DFT results

We ran r²SCAN+rVV10 on Ag2HgP2 (C2/m) and found that its magnetic moment is 0.00 μ_B/atom. We ran DFT-PBE on Ta3Co2Si2B (Cmcm) and found that its magnetic moment is 0.00 μ_B/atom. We ran r²SCAN+rVV10 on BaGa4Te5 (C2/m) and found that its magnetic moment is 0.00 μ_B/atom. We ran DFT-r2SCAN on PdTeS (Pc) and found that its magnetic moment is 0.00 μ_B/atom. We ran r²SCAN+rVV10 on RaCdSnTe4 (I-4) and found that its magnetic moment is 0.00 μ_B/atom. When LaTiSbO6 (C2) is calculated with DFT-r2SCAN, the magnetic moment is 0.00 μ_B/atom. We ran PBE+D3 on delta-aluminium oxide hydroxide (Pmn21) and found that its magnetic moment is 0.00 μ_B/atom. When Ra2VWO6 (Fm-3m) is calculated with r²SCAN+U, the magnetic moment is 0.00 μ_B/atom. When NaB2H7 (Pnn2) is calculated with DFT-r2SCAN, the magnetic moment is 0.00 μ_B/atom. When BaCuB2O5 (C2) is calculated with DFT-PBE, the magnetic moment is 0.00 μ_B/atom. We ran DFT-r2SCAN on CaBe3O4 (P-62c) and found that its magnetic moment is 0.00 μ_B/atom. When CsAuSe (Cmcm) is calculated with HSEsol, the magnetic moment is 0.00 μ_B/atom. We ran DFT-r2SCAN on Li3Co2Ge2 (R-3m) and found that its magnetic moment is 0.00 μ_B/atom. When Fe3O3(OH)2 (P21/m) is calculated with r²SCAN+U (remark: the magnetic order is undecided), the magnetic moment is 0.10 μ_B/atom. When KBiTc2O6 (R3) is calculated with r²SCAN+rVV10, the magnetic moment is 0.00 μ_B/atom. We ran DFT-PBE on PtSnI6 (R3) and found that its magnetic moment is 0.00 μ_B/atom. When Co2MnSn0.5Sb0.5 (alloy, Fm-3m) is measured, the saturation moment per atom is 1.315 μB (5 K, SQUID). When Mn2Co4SnSb (P4/mmm) is calculated with DFT-r2SCAN, the magnetic moment is 1.38 μ_B/atom. We ran DFT-r2SCAN on VMo2N3 (P63/mmc) and found that its magnetic moment is 0.00 μ_B/atom. When B9O (Cmcm) is calculated with DFT-r2SCAN, the magnetic moment is 0.00 μ_B/atom. When CuMnO3 (Pnma) is calculated with DFT-r2SCAN, the magnetic moment is 0.40 μ_B/atom. We ran DFT-r2SCAN on Na3Cd2OsO6 (C2/m) and found that its magnetic moment is 0.00 μ_B/atom. When orthorhombic iron(III) molybdate is calculated with r²SCAN+U, the magnetic moment is 0.00 μ_B/atom. When RbLaO2 (P63/mmc) is calculated with DFT-PBE, the magnetic moment is 0.00 μ_B/atom. We ran DFT-r2SCAN on Ni3IrGe3Sb (Pm) and found that its magnetic moment is 0.00 μ_B/atom.